Computed values

compound & symmetry & case & measured & functional & remark & result \\
\hline
clinoenstatite (MgSiO3) & P21/c & -0.8% biaxial strain in the (010) plane & - & PBEsol & - & mean electron mass 0.42 electron masses \\
In$_4$ClI$_3$ & P3m1 & - & - & MACE-MPA-0+D3(BJ) (machine-learned potential) & - & bulk modulus 6 GPa \\
Co$_4$NbTi & F$\bar{4}$3m & - & - & PBEsol & - & density 8.740 g/cm³; mean distance to the nearest neighbour 2.455 Å; lattice constant a 6.590 Å; mean distance from the Ti site to its 16 nearest neighbours 2.761 Å \\
HfSiC$_2$ & P6$_3$mc & +1% (10$\bar{1}$0) biaxial strain & - & r2SCAN & without LO-TO splitting & top optical phonon 842 cm⁻¹ \\
SnAl & P6$_3$/mmc & - & - & PBE & - & density of states within about 0.2 eV of the Fermi level 0.457 states/eV per atom; mean Fermi velocity 10.71 10⁵ m/s \\
zincblende ZnSe & F$\bar{4}$3m & - & band gap = 2.58 eV (sphalerite, at Γ) & PBEsol0 & - & calculated band gap 2.71 eV \\
Fe2CoNi2 & I4mm & -3.6% uniaxial strain along [001], other dimensions held & - & PBEsol & - & net moment 1.46 μB per atom \\
ZrSnSe4 & - & sheet, on the lattice of TiSnSe4 & - & revPBE & - & density of states within about 0.2 eV of the Fermi level 0.180 states/eV per atom \\
WC & P63mc & on the lattice of WN & - & PBEsol & doubtful & density of states within about 0.2 eV of the Fermi level 0.229 states/eV per atom; mean Fermi velocity 3.897 10⁵ m/s \\
VAgAs$_2$O$_7$ & P$\bar{1}$ & - & - & PBE+U & - & largest spin moment on one atom 1.900 μB \\
alpha-quartz SiO2 & P3221 & - & C33 = 107.2 GPa (α-quartz, 298 K, constant electric field), C44 = 57.94 GPa (quartz, single crystal, constant electric field), longitudinal speed of sound = 6.05 km/s (α-quartz, 298 K), transverse speed of sound = 4.05 km/s (from the elastic constants, on a single crystal), Debye temperature = 572 K (alpha-quartz, single crystal, 298 K, from elastic constants) & PBEsol & - & elastic constant C33 95.56 GPa; elastic constant C44 52.99 GPa; longitudinal speed of sound in a polycrystal 5.722 km/s; transverse speed of sound in a polycrystal 3.860 km/s; elastic Debye temperature 535.4 K \\
Li$_3$AgH$_8$N$_4$ & I$\bar{4}$ & +3% (001) biaxial strain & - & revPBE & - & calculated band gap 1.96 eV \\
ZnMnO$_2$ & P3m1 & moments aligned ferromagnetically & - & r2SCAN & - & density of states within about 0.4 eV of the Fermi level 0.045 states/eV per atom; spin polarisation near the Fermi level 76.53 %; largest spin moment on one atom 4.006 μB \\
Y2ScInN4 & C2/m & +2.4% uniaxial strain along [001] & - & PBEsol & - & lattice constant a 10.86 Å; lattice constant b 3.325 Å; lattice constant c 5.947 Å; density 6.171 g/cm³; mean distance to the nearest neighbour 2.323 Å; shortest distance from In to its first shell of neighbours 2.342 Å \\
SnGeO$_2$ & - & 2D sheet & - & HSEsol & - & ionization potential 6.15 eV \\
Ta3VS10 & Pm & - & - & PBEsol & - & hole mass (harmonic mean over directions) 1.538 m_e \\